Calculated properties

Compound	Symmetry	Case	lab value	Theory	Cell volume per atom [Å3/atom]
Y3Pt4	R-3	-	-	DFT-r2SCAN	20.5
CsSe4S5	P-1, No. 2	-	-	r2SCAN+rVV10	30.4
Mg4NbV4P15O48	P1, No. 1	-	-	r2SCAN+U	12.3
K8Ag8Mg8HfSn7O32	P1, No. 1	-	-	r2SCAN+rVV10	13.2
Hf3Hg2B4	P-3m1, No. 164	-	-	DFT-r2SCAN	13.7
germanium	-	-	volume = 22.64 Å³/atom (298 K, diffraction)	r2SCANh	22.6
Al2OSe2	R-3m, No. 166	-	-	rev-vdW-DF2	22.1
Cd6SnSe4S4	P-42m	-	-	r2SCAN+rVV10	26.7
AuTaO3	C2/m	-	-	DFT-r2SCAN	14.9
NiB	Pnma	-	NiB (Cmcm): volume = 8.02 Å³/atom (diffraction)	DFT-r2SCAN	7.9
Sc3TiTa4C8	R-3m, No. 166	-	-	DFT-r2SCAN	11.4
La8Sc8SbAsSe12S8Br2	P1, No. 1	-	-	DFT-r2SCAN	25.3
Cs3Ir2H9	R-3c, No. 167	-	-	DFT-r2SCAN	18.8
Ni9Be3Si4	Pm-3m, No. 221	-	-	DFT-r2SCAN	10.0
ThHfO4	C2/c, No. 15	-	-	DFT-r2SCAN	13.6
Y5AlSi6O21	C2, No. 5	-	-	DFT-PBEsol	12.2
Hf3SiO8	I-42m, No. 121	-	-	DFT-r2SCAN	10.5
Ag6In6SbTe5S5At	P1	-	-	HSEsol	29.1
AgGaTe2	Pna21	-	AgGaTe2 (I-42d): volume = 29.51 Å³/atom (diffraction)	r2SCAN+rVV10	30.2
thallous sulfide	Fd-3m, No. 227	-	Tl2S (R3): volume = 28.71 Å³/atom (diffraction)	r2SCAN+rVV10	30.0
Al2TaSbO8	Imm2, No. 44	-	-	r2SCAN+rVV10	10.2
TlBi4In6SbS18	Pm, No. 6	-	-	HSE06+D3	22.9
Ba16GdSc14AlO40	Pm, No. 6	-	-	DFT-r2SCAN	15.7
Cs3RbH2	R-3m, No. 166	-	-	r2SCAN+rVV10	50.0
Zn14InGa3O20	P2/m	-	-	DFT-PBEsol	11.6
Li3Mg5Ti14Si2O32	P1	-	-	r2SCAN+U	10.8
LiLa4Ni	F-43m, No. 216	-	-	DFT-r2SCAN	30.2
zinc orthoperiodate	Pn-3, No. 201	-	-	DFT-r2SCAN	11.2
tantalum trisulfide	C2/m, No. 12	no spin	TaS3 (P21/m): volume = 18.55 Å³/atom (293 K, diffraction)	r2SCAN+rVV10	18.2
Ra2Ba2O(O2)3	P4/nmm, No. 129	-	-	DFT-HSE06	18.5
Sr3MgCdSb2Te2	P2/m	-	-	r2SCAN+rVV10	33.2
Be7Al2C2N4	R-3c, No. 167	-	-	DFT-r2SCAN	7.8